Q: What does PET-MAD-S 1.6 (machine-learned potential) give for RbSrBi (Imm2)?
A: The cell volume per atom is 43 A^3/atom.

Task: estimate the PET-OMAD-S+D3(BJ) (machine-learned potential) result for CdSnS₂ (R3m, No. 160) (-1.5% uniaxial strain along [1-100]).
Answer: cell volume per atom 25 A^3/atom

Task: estimate the MACE-MPA-0 (machine-learned potential) result for YInAl2N4 (Pmmm).
Answer: cell volume per atom 12 A^3/atom

When Ti (P63/mmc) is measured, the volume is 17.66 Å³/atom (diffraction).
Task: estimate the DFT (PBEsol) result for titanium (Fm3̄m, No. 225).
Answer: cell volume per atom 17 A^3/atom

Q: What does rev-vdW-DF2 give for Pb₅C₃Ge₂ (P3m1, No. 156)?
A: The cell volume per atom is 25 A^3/atom.

Experimentally, PdSn (Pnma) has a volume of 18.74 Å³/atom (diffraction).
Task: estimate the MACE-MPA-0 (machine-learned potential) result for orthorhombic PdSn.
Answer: cell volume per atom 20 A^3/atom

Q: What does PET-OMat-S (machine-learned potential) give for GaAlAsSb (P3m1, No. 156)?
A: The cell volume per atom is 27 A^3/atom.

Q: What does PBEsol+D3(BJ) give for Cd₅Se₄Te (I4̄m2, No. 119)?
A: The cell volume per atom is 28 A^3/atom.

Task: estimate the rev-vdW-DF2 result for MgSnSSe (P6̄m2, No. 187) (at 3 GPa).
Answer: cell volume per atom 28 A^3/atom

Q: What does PET-MAD-S 1.6 (machine-learned potential) give for Sn3CdZnSe5 (Cm)?
A: The cell volume per atom is 25 A^3/atom.

Experimentally, Si3N4 (P63/m) at ambient pressure has a volume of 10.40 Å³/atom (295 K, diffraction).
Task: estimate the DFT (PBEsol) result for willemite-II trisilicon tetranitride (at 4 GPa).
Answer: cell volume per atom 9 A^3/atom

Task: estimate the PET-OMat-S (machine-learned potential) result for MgZn2O3 (P63mc) (at 6 GPa).
Answer: cell volume per atom 12 A^3/atom

Q: What does DFT-LDA give for hafnium titanate (I4̄m2, No. 119) (+1% biaxial strain in the (110) plane)?
A: The cell volume per atom is 12 A^3/atom.

Task: estimate the DFT (PBE) result for K₂Be₂AsBi (P6̄m2, No. 187).
Answer: cell volume per atom 27 A^3/atom

Task: estimate the GFN1-xTB (tight binding) result for In5GaN6 (P3m1).
Answer: cell volume per atom 17 A^3/atom

Q: What does DFT (PBEsol) give for Fe₂PtNi (I4/mmm, No. 139)?
A: The cell volume per atom is 12 A^3/atom.

Q: What does PET-MAD-S 1.6 (machine-learned potential) give for Ta2VC3 (C2/c)?
A: The cell volume per atom is 10 A^3/atom.

Task: estimate the r2SCAN meta-GGA result for SrGaAl₂Si (P3̄m1, No. 164) (+2% uniaxial strain along [1-100]).
Answer: cell volume per atom 23 A^3/atom

Task: estimate the revPBE result for BaRu₂P₂ (I4/mmm, No. 139).
Answer: cell volume per atom 21 A^3/atom

Q: What does DFT (PBE) give for Ho₃Mn₂Si₃ (Cmcm, No. 63)?
A: The cell volume per atom is 19 A^3/atom.

Q: What does PET-OMat-S+D3(BJ) (machine-learned potential) give for Ba₂SrTi₃O₉ (P4mm, No. 99) (+0.8% biaxial strain in the (001) plane)?
A: The cell volume per atom is 13 A^3/atom.

Q: What does DFT (PBE) give for FeNi₂O₄ (Fd3̄m, No. 227) (-0.8% biaxial strain in the (001) plane) (remark: doubtful)?
A: The cell volume per atom is 9 A^3/atom.

Task: estimate the r2SCAN meta-GGA result for Si₃GeSn₂ (Cm, No. 8).
Answer: cell volume per atom 25 A^3/atom

Task: estimate the r2SCAN meta-GGA result for Si₂GeSn (P3m1, No. 156).
Answer: cell volume per atom 24 A^3/atom